First-principles data

compound & symmetry & theory & remark & formation energy per atom [eV per atom] & lab value \\
\hline
Fe4WTeO12 & Cmmm & PBEsol & - & -1.4 & - \\
SnHfS4 & Imma & LDA & doubtful: it includes the strain energy of another functional's geometry & -1.0 & - \\
Bi2Sb2Se3Te3 & Cm & PBE+D3(BJ) & - & -0.2 & - \\
Al3Cu2Ni & Fmm2 & PBEsol & - & -0.2 & - \\
TiZrHfS6 & P3m1 & r2SCAN+rVV10 & doubtful: it includes the strain energy of another functional's geometry & -1.4 & - \\
ZnMgSe2 & P3m1 & SevenNet-0 (machine-learned potential) & - & -1.0 & - \\
InPdPrO4 & I4mm & PBE & - & -1.7 & - \\
CsCuBr3 (cesium tribromocuprate(II)) & P6_3/mmc & MACE-MPA-0 (machine-learned potential) & - & -1.0 & - \\
GeBiSbTe4 & C2/m & MACE-MPA-0 (machine-learned potential) & - & 0.0 & - \\
SnIn2AgAu4 & Pmm2 & LDA & doubtful: it includes the strain energy of another functional's geometry & -0.2 & - \\
In3Cu & P6_3/mmc & PBEsol & - & 0.2 & - \\
CsKWF6 & P42/mmc & WC & - & -2.7 & - \\
PdCo2Fe & P4mm & revPBE & doubtful: it includes the strain energy of another functional's geometry & 0.0 & - \\
Sn4Ag3Au2Cu3 & P2/m & PBE & - & 0.0 & - \\
HgMgS2 & R3m & PET-MAD-S 1.6 (machine-learned potential) & - & -0.9 & - \\
GeSnSeTe & R3m & PET-OMat-S (machine-learned potential) & - & -0.3 & - \\
Al3Ga2Sb2As3 & Cm & r²SCAN & doubtful: it includes the strain energy of another functional's geometry & -0.4 & - \\
AlIn6As7 & R3m & PBE & - & -0.3 & - \\
Cu7InO4 & P2/m & SevenNet-0+D3(BJ) (machine-learned potential) & doubtful: it relaxed to a cell whose proportions differ from the given one's by over 8% & -0.4 & - \\
AlGaInAs3 & P3m1 & SevenNet-l3i5 (machine-learned potential) & - & -0.3 & - \\
rhombohedral lanthanum orthochromite & - & r²SCAN & doubtful: it includes the strain energy of another functional's geometry & -3.2 & LaCrO3 (Pnma): formation enthalpy = -1536 kJ/mol (298.15 K, from solid-state cell emf measured at 875-1175 K) \\
BiSc2O4I & P4/mmm & MACE-MPA-0 (machine-learned potential) & - & -2.5 & - \\
InB5N6 & Amm2 & SevenNet-0+D3(BJ) (machine-learned potential) & - & -0.7 & - \\
Fe3Li2AsO8 & R-3m & PBE+U & - & -1.9 & - \\